First-principles data

Sr3Pd3GaSn2 (space group Amm2)
functional: PET-OMAD-S (machine-learned potential)
speed of sound (shear waves, polycrystal): 1.930 km/s
Debye temperature Θ_D from the average sound velocity: 226.3 K

LaIrH6 (space group R-3m), Hf substitutional on La, 1 in every 4 substituted
functional: DSH
calculated max. energy gap near E_F: 1.890 eV
calculated HOMO-LUMO energy gap ΔE_HL: 0.000 eV

La3Ni3Ge2 (space group Cmcm), (110) surface plane, 7.8 Å thick film
functional: r²SCAN
density of states N(E) averaged over approximately E_F ± 0.2 eV: 0.665 states/eV per atom

2H-NbSe2, Ga substitutional on Nb, 1 in every 8 substituted
functional: LDA
density of states N(E) averaged over approximately E_F ± 0.4 eV: 0.540 states/eV per atom

In5GaTeSe5, neutral Te antisite on the Se site (site 2 of 5) in a sheet, 36-atom simulation cell
functional: LDA
valence band maximum below the vacuum level: 5.87 eV

CdHg2S3 (space group Cc), (010) surface plane, 18.6 Å thick film
functional: HLE16
valence band maximum below the vacuum level: 7.26 eV

ZrSn4S2Se8 (space group Cm), two-dimensional crystal, 1 monolayer
functional: r²SCAN+D3(BJ)
⟨d_NN⟩: 2.656 Å
separation of the outermost nuclei along the surface normal: 3.509 Å
lattice parameter a: 3.790 Å
unit-cell parameter b: 32.79 Å

Mo2VSe5Te, W substituting for Mo (next to 4 Se and 2 Te) in a sheet, 1 in 6
functional: GGA-PBEsol
remark: doubtful: the moment doesn't fit the electron count, so bands are partly filled on this k-mesh
total spin magnetic moment of the cell: 2.785 μB
highest spin moment of any atom: 0.636 μB

Ba2Al7Ge (space group P-4m2), Sn substitutional on Al (site 3 of 5), 1 in every 28 substituted
functional: r²SCAN+rVV10+SOC
substitutional energy: -0.22 eV

Fe2PtPdNi2 (space group P4/mmm), (110) surface plane, 5.6 Å thick film
functional: HSE
work function: 4.53 eV

LiO (space group P-6m2)
functional: GGA-PBEsol
bulk modulus: 77 GPa
measured: LiO (P63/mmc): bulk modulus = 94.77 GPa (powder, synchrotron XRD in a diamond anvil cell to 57 GPa)

Ba2Fe2OSe2F2 (space group I4/mmm)
functional: PBEsol+DMFT
maximum long-time d-shell magnetic moment in the paramagnetic phase: 3.798 μB
largest instantaneous d-shell magnetic moment: 3.828 μB

Ge2SiC (space group Pm), neutral C vacancy (site 1 of 3), 24-atom cell
functional: GFN1-xTB (tight binding)
density of states N(E) averaged over approximately E_F ± 0.4 eV: 0.199 states/eV per atom

AuCuSeS3 (space group P21/m), (001) surface, 15.3 Å film
functional: r²SCAN+rVV10
valence band maximum below the vacuum level: 5.15 eV

CaMg2CdTeSe3 (space group Immm)
functional: HSE
calculated electronic band gap: 1.53 eV

Ir2Ni (space group I4/mmm)
functional: GGA-PBEsol
cell volume per atom: 12.9 Å3/atom

L10 CoPt, Hf substitutional on Co, 1 in every 16 substituted
functional: GGA-PBEsol
lattice parameter a: 2.673 Å
unit-cell parameter c: 3.702 Å
mean dopant-site bond length (CN = 12): 2.717 Å
relative change in volume per atom: 2.085 %

Ba3CaFe2O9 (space group P-3m1), neutral Ca-on-Ba antisite (site 1 of 2), 30-atom cell
functional: GGA-PBEsol
total spin magnetic moment of the cell: 0.000 μB
highest spin moment of any atom: 2.141 μB

Mg2ScZn (space group P4mm)
functional: MACE-MPA-0 (machine-learned potential)
bulk modulus: 46 GPa

Pd3Zn2O8 (space group C2/m)
functional: MACE-MPA-0 (machine-learned potential)
cell volume per atom: 11.8 Å3/atom

SrFeCoSi2 (space group I-4m2)
functional: GGA-PBEsol
cell volume per atom: 16.1 Å3/atom

Cu2GeS2Se (space group Imm2), Mg substitutional on Cu, 1 in every 10 substituted
functional: r²SCAN
substitutional energy: -1.47 eV

La3Al3Si (space group Imm2), (010) surface, 8.8 Å film
functional: LDA
calculated electronic band gap: 0.00 eV

NbRuNiAl (space group F-43m), (110) surface, 8.6 Å film
functional: HISS
work function: 4.41 eV

BaAgSi (space group Immm), (100) surface plane, 4.5 Å thick film
functional: BLYP
work function: 2.29 eV

orthorhombic LaTiO3 (space group Pnma)
functional: HSE
calculated electronic band gap: 0.00 eV
measured: band gap = 0.2 eV (300 K, optical conductivity)

MgIr2In (space group Fm-3m), (110) surface, 8.9 Å film
functional: optB88-vdW
work function: 4.41 eV

Sr8Sb5S (space group I-4)
functional: BLYP
density of states N(E) averaged over approximately E_F ± 0.4 eV: 0.545 states/eV per atom

CsLiTeCl6 (space group P312)
functional: SevenNet-0 (machine-learned potential)
isotropic shear modulus μ (Hill approximation): 4.95 GPa
Young's modulus (Voigt–Reuss–Hill average): 13.37 GPa
second-order elastic constant C11: 23.34 GPa
second-order elastic constant C12: 13.03 GPa
second-order elastic constant C13: 11.52 GPa
second-order elastic constant C33: 17.91 GPa

VMnRuCo (space group F-43m), (110) surface plane, 8.2 Å thick film
functional: GGA-PBEsol
remark: doubtful
work function: 4.79 eV

Mg4Zr4ZnCd (space group Cmmm)
functional: SG4
cell volume per atom: 20.8 Å3/atom

Ca4Zn3Sn (space group R-3m), (10-10) surface plane, 7.5 Å thick film
functional: r²SCAN
surface energy γ: 0.81 J/m^2